With PBE0, we obtain for cubic BAs in F-43m a mean atomic volume of 13.6 Å³ per atom. Experiment gives it a volume of 13.63 Å³/atom (diffraction).
Calculations on Ag2In2GeSe6 in Cc with rev-vdW-DF2 yield a mean atomic volume of 26.4 Å³ per atom. Measurements on Ag2In2GeSe6 (Cc) find a volume of 25.76 Å³/atom (diffraction).